DFT results

GaP [R-3m, no. 166], +2% biaxial strain in the (11-20) plane
functional: AM05
computed energy gap: 0.7 eV
experiment: unstrained GaP (phase not stated): band gap 2.2 eV (indirect, at 0 or 4 K)

CrF2 [P21/c]
functional: DFT (PBEsol)
volume: 13 Å^3/atom
experiment: volume 12.96 Å³/atom (diffraction)

CuIn2Al3O8 [Cm, no. 8], +1.6% biaxial strain in the (001) plane
functional: DFT (PBE)
distance from In to its farthest first-shell neighbor: 2.322 angstrom
lattice strain Δd/d_0 of the (001) planes: -1.672 %

4H-ZnS [P6_3mc, no. 186], -2.25% biaxial strain in the (0001) plane
functional: DFT (PBEsol)
E_strained − E_unstrained: 10.37 meV atom⁻¹
mean biaxial stress (tension positive): -3.767 GPa

CoS2 [Pa-3], at 3 GPa
functional: DFT (PBE)
computed energy gap: 0.0 eV
experiment: CoS2 (Pa-3) at ambient pressure: band gap 0 eV (a metal, no gap)

HfNbTi2Si4 [Pmmm, no. 47], -0.8% biaxial strain in the (100) plane
functional: DFT (PBEsol)
volume: 15 Å^3/atom

Zr2P2ClBr, sheet
functional: DFT (PBEsol)
remark: without LO-TO splitting
ω_max(Γ): 395 cm-1

Mn2FeTe3 [R-3c, no. 167], +3% biaxial strain in the (0001) plane
functional: DFT (PBEsol)
volume: 20 Å^3/atom

CuZnGe2O6 [R3, no. 146]
functional: DFT (PBE)
density: 6.169 g cm⁻³
⟨d_NN⟩: 1.920 angstrom
a: 5.089 angstrom
length of lattice vector c: 13.33 angstrom
average of the 6 shortest interatomic distances from the Ge site: 1.953 angstrom

HfTi3O8 [Cmmm, no. 65], -1.5% biaxial strain in the (010) plane
functional: DFT (PBEsol)
hole effective mass m_h* harmonically averaged over directions: 2.608 m0
mean biaxial stress (tension positive): -10.14 GPa

Cs6OCl4 [R-3c, no. 167], +0.8% uniaxial strain along [11-20]
functional: PBE0@PBE
computed energy gap: 4.5 eV

InLiO [P4/mmm, no. 123], +3% biaxial strain in the (110) plane
functional: DFT (PBEsol)
remark: without LO-TO splitting
ω_max(Γ): 400 cm-1